Simulation summary

When ordered AlP<sub>0.5</sub>As<sub>0.5</sub> (space group R-3m) is calculated with LDA (remark: without LO-TO splitting), the top optical phonon is 352 cm-1.
We ran GFN1-xTB (tight binding) on Ge<sub>3</sub>Si<sub>2</sub>C (space group P3m1) (+1% (10-10) biaxial strain) (remark: without LO-TO splitting) and found that its top optical phonon is 694 cm-1.
When TiNbPd4 (space group Pmmm) is calculated with PBEsol (remark: without LO-TO splitting), the top optical phonon is 229 cm-1.
We ran PBEsol on C11b Cr2Al (space group I4/mmm) (-1.6% biaxial strain in the (110) plane) (remark: without LO-TO splitting) and found that its top optical phonon is 412 cm-1.
When Zn<sub>2</sub>Cd<sub>2</sub>CaTe<sub>5</sub> (space group R3m) (+1.5% strain along [0001], no Poisson relaxation) is calculated with PET-MAD-S 1.6 (machine-learned potential) (remark: without LO-TO splitting), the top optical phonon is 228 cm-1.
We ran PBEsol on ZnAl2Te4 (space group Fd-3m) (remark: without LO-TO splitting) and found that its top optical phonon is 330 cm-1.
When thallium niobate (TlNbO<sub>3</sub>) (space group R3m) is calculated with WC (remark: without LO-TO splitting), the top optical phonon is 573 cm-1.
We ran PBEsol on HfSeH<sub>2</sub> (space group R3m) (remark: without LO-TO splitting) and found that its top optical phonon is 1409 cm-1.
We ran PET-OMat-S (machine-learned potential) on Cd3HgSe4 (space group R3m) (on the lattice of Cd3HgS4) (remark: without LO-TO splitting) and found that its top optical phonon is 220 cm-1.
We ran SevenNet-0 (machine-learned potential) on SnZn<sub>2</sub>Ti<sub>3</sub> (space group P4/mmm) (lattice parameters set to Ti<sub>3</sub>Zn<sub>2</sub>Ga values) (remark: without LO-TO splitting) and found that its top optical phonon is 274 cm-1.
We ran HISS on Sc<sub>3</sub>C<sub>2</sub> (space group R-3m) (remark: without LO-TO splitting) and found that its top optical phonon is 655 cm-1.
When CsPb2F5 (space group I4/mmm) (-0.8% uniaxial strain along [100]) is calculated with PBEsol (remark: without LO-TO splitting), the top optical phonon is 310 cm-1.
When ordered Cs<sub>0.5</sub>Rb<sub>1.5</sub>KTlTe<sub>2</sub> (space group Pm) is calculated with PET-OMat-S (machine-learned potential) (remark: without LO-TO splitting), the top optical phonon is 115 cm-1.
When MgZn5Se2Te4 (space group P3m1) is calculated with PBEsol (remark: without LO-TO splitting), the top optical phonon is 274 cm-1.
We ran PBEsol on B19 AuTi (space group Pmma) (-2% (100) biaxial strain) (remark: without LO-TO splitting) and found that its top optical phonon is 252 cm-1.
We ran rVV10 on SnGeIn<sub>2</sub>S<sub>5</sub> (space group R3m) (remark: without LO-TO splitting) and found that its top optical phonon is 287 cm-1.
When ZnCu<sub>2</sub>Br<sub>4</sub> (space group P-42m) (at 3 GPa) is calculated with GFN1-xTB (tight binding) (remark: without LO-TO splitting), the top optical phonon is 217 cm-1.
We ran HSE06 on EuGe2-type barium disilicide (remark: without LO-TO splitting) and found that its top optical phonon is 411 cm-1. In experiments on BaSi2 (orthorhombic, Pnma), the highest zone-centre phonon is 486 cm⁻¹ (film, Raman microscopy).
When Al2TeSe4 (space group I4/m) (-2% uniaxial strain along [110]) is calculated with r2SCAN (remark: without LO-TO splitting), the top optical phonon is 417 cm-1.
We ran r2SCAN on Cd<sub>5</sub>HgS<sub>2</sub>Te<sub>4</sub> (space group P3m1) (remark: without LO-TO splitting) and found that its top optical phonon is 275 cm-1.
When InCuSTe (space group I2<sub>1</sub>2<sub>1</sub>2<sub>1</sub>) is calculated with PBEsol (remark: without LO-TO splitting), the top optical phonon is 278 cm-1.
We ran HSE06+D3(BJ) on ThZnBr<sub>6</sub> (space group C2/m) (remark: without LO-TO splitting) and found that its top optical phonon is 202 cm-1.
When TiZrSe3Te (space group P3m1) is calculated with rVV10 (remark: without LO-TO splitting), the top optical phonon is 258 cm-1.
We ran SevenNet-0 (machine-learned potential) on Hf6PtAl2 (space group P-62m) (-1% biaxial strain in the (11-20) plane) (remark: without LO-TO splitting) and found that its top optical phonon is 233 cm-1.
We ran PBEsol on Hf<sub>3</sub>CN (space group R3m) (remark: without LO-TO splitting) and found that its top optical phonon is 586 cm-1.
We ran LDA on Ga2Te3 (space group R-3m) (on the lattice of In2Te3) (remark: without LO-TO splitting) and found that its top optical phonon is 159 cm-1.
When Sn3Si3N8 (space group R-3m) is calculated with r2SCAN (remark: without LO-TO splitting), the top optical phonon is 877 cm-1.
We ran HSE06 on YRhIn2 (space group Cmcm) (+1.6% biaxial strain in the (100) plane, other dimensions held) (remark: without LO-TO splitting) and found that its top optical phonon is 167 cm-1.
When LuBaO<sub>2</sub>Cl (space group P4mm) is calculated with PBEsol (remark: without LO-TO splitting), the top optical phonon is 455 cm-1.
We ran r2SCAN on BiPbPtO<sub>6</sub> (space group P312) (remark: without LO-TO splitting) and found that its top optical phonon is 562 cm-1.
When YAgK<sub>2</sub>I<sub>6</sub> (space group R3) is calculated with r2SCAN (remark: without LO-TO splitting), the top optical phonon is 153 cm-1.
When Sn3N4 (space group R-3m) is calculated with AM05 (remark: without LO-TO splitting), the top optical phonon is 630 cm-1.